Computed values

At the r2SCAN level, Cl incorporated on the O sublattice (Cl_O) (site 3 of 4) in magnesium zinc oxide (MgZnO2) (Cmmm) (1 out of 12) shows a lattice parameter a of 4.379 angstrom, a b-axis length of 13.07 angstrom, a cell length c of 4.328 angstrom, an average of the 6 shortest interatomic distances from the doping site of 2.392 angstrom and a volume change per atom of 8.478 %.
At the rev-vdW-DF2 level, Ga4InAlTe3S3 (Cm) (remark: doubtful) shows a directionally averaged hole effective mass (harmonic mean) of 0.330 mₑ.
According to OFR2, LiCd2La3Pd3 intermetallic (Amm2) has a density of electronic states g(E) within roughly 0.4 eV on either side of the Fermi level of 0.695 states/eV per atom.
At the HSE12s+SOC level, the (100) facet of BaScAu intermetallic (P4/nmm) (film 12.0 angstroms in thickness) (remark: doubtful: it includes the strain energy of another functional's geometry) shows an E_surf of 0.71 J m-2.
According to SCAN, LaIrGa3 (Fmm2) has a density of electronic states g(E) within roughly 0.4 eV on either side of the Fermi level of 0.526 states/eV per atom.
According to r²SCAN+SOC, the (010) surface of Ba2InPbP (P21/m) (4.7 Å film) has an E_vac − E_VBM of 2.39 eV.
According to HSEsol, neutral Ru on the Mo site (Ru_Mo) in Nb2MoRu intermetallic (P4/mmm) (32-atom supercell) has a density of electronic states g(E) within roughly 0.4 eV on either side of the Fermi level of 0.371 states/eV per atom.
At the rSCAN level, the (010) facet of Al2GaAsSb2 (Cm) (film 6.4 angstroms in thickness) shows an E_vac − E_VBM of 5.22 eV.
According to rVV10, Zn substituting for Nb (site 1 of 3) in 4H-NbSe2 (P-6m2) (25% Zn) has a density of electronic states g(E) within roughly 0.4 eV on either side of the Fermi level of 0.663 states/eV per atom.
According to HSE06, niobium molybdenum carbide (NbMoC2) (P-62m) has a density of electronic states g(E) within roughly 0.4 eV on either side of the Fermi level of 0.461 states/eV per atom, a Hill shear modulus of 165.6 GPa, a VRH Young's modulus of 427.1 GPa, a largest normal-mode wavenumber at the simulation cell's Brillouin-zone center of 736.8 cm^-1, a formation energy referenced to the P-6m2 phases of MoC and NbC of 21.75 meV/atom and a VRH Poisson's ratio of 0.289.
According to PET-OMat-S (machine-learned potential), Sn incorporated on the Al sublattice (Sn_Al) in Mg6ZnAl intermetallic (P-6m2) (1 out of 6) has a substitution energy of -0.38 eV.
At the r²SCAN+rVV10 level, Co incorporated on the In sublattice (Co_In) in TlSe-type GaInTe2 (1 out of 8) (remark: doubtful: the cell's symmetry or starting geometry may have kept it from a lower structure) shows a substitution energy of 3.00 eV.
At the LDA level, Sr3HfFe2O9 (P-3m1) shows a density of electronic states g(E) within roughly 0.4 eV on either side of the Fermi level of 0.282 states/eV per atom, a near-EF spin polarization of -18.63 % and a maximum spin magnetic moment on a single atom of 2.666 Bohr magnetons.
According to r2SCAN, a neutral O vacancy in NaNbO3 (R3c) (40-atom cell) (remark: doubtful: the moment doesn't fit the electron count, so bands are partly filled on this k-mesh) has a computed largest eigenvalue gap in the neighborhood of the Fermi level of 2.151 eV and a computed ε(lowest unoccupied) − ε(highest occupied) of 0.000 eV. As measured, undoped NaNbO3 (Pbcm) has a band gap of 3.78 eV (295 K, spectroscopic ellipsometry).
According to HISS, V2Fe intermetallic (P-3m1) has a density of electronic states g(E) within roughly 0.2 eV on either side of the Fermi level of 0.221 states/eV per atom.
According to r²SCAN-L, Se substituting for S in Zr2AgS4 (Fd-3m) (1 in 32) has a density of electronic states g(E) within roughly 0.4 eV on either side of the Fermi level of 0.425 states/eV per atom.
At the LDA level, the (010) surface of InAl2Sb3 (Imm2) (20.0 Å film) shows a computed energy gap of 0.63 eV.
At the HISS level, Ge7S2SeTe4 (Cm) shows a computed largest eigenvalue gap in the neighborhood of the Fermi level of 0.391 eV and a computed ε(lowest unoccupied) − ε(highest occupied) of 0.391 eV.
According to PET-OMat-S (machine-learned potential), the (001) surface of Nb2Co7 (C2/m) (5.8 Å film) (remark: doubtful) has an E_surf of 2.44 J m-2.
At the MACE-MPA-0 (machine-learned potential) level, hafnium zirconium nitride (Hf6Zr2N) (Fm-3m) shows a Hill shear modulus of 32.58 GPa, a VRH Young's modulus of 89.10 GPa, a single-crystal elastic constant C11 of 126.7 GPa, a single-crystal elastic constant C12 of 104.9 GPa, a single-crystal elastic constant C44 of 65.00 GPa and a VRH Poisson's ratio of 0.368.
According to optPBE-vdW, the (100) facet of LaNi9In2 intermetallic (P4/mbm) (film 4.1 angstroms in thickness) has a computed energy gap of 0.00 eV.
According to HSE12s, the (10-10) facet of Pd6Ge2S (P-62m) (film 12.0 angstroms in thickness) has a work function of 4.64 eV.
According to LDA, the (001) surface of Sr2Pd (Pnma) (9.6 Å film) (remark: doubtful: it includes the strain energy of another functional's geometry) has an E_surf of 0.82 J m-2.
According to PBEsol, a (010) surface slab of silver indium titanium sulfide (AgInTiS3) (film thickness ~8 Å, plane indexed on the ordered lattice, Tl replacing the outermost In atoms) has a density of electronic states g(E) within roughly 0.2 eV on either side of the Fermi level of 0.159 states/eV per atom.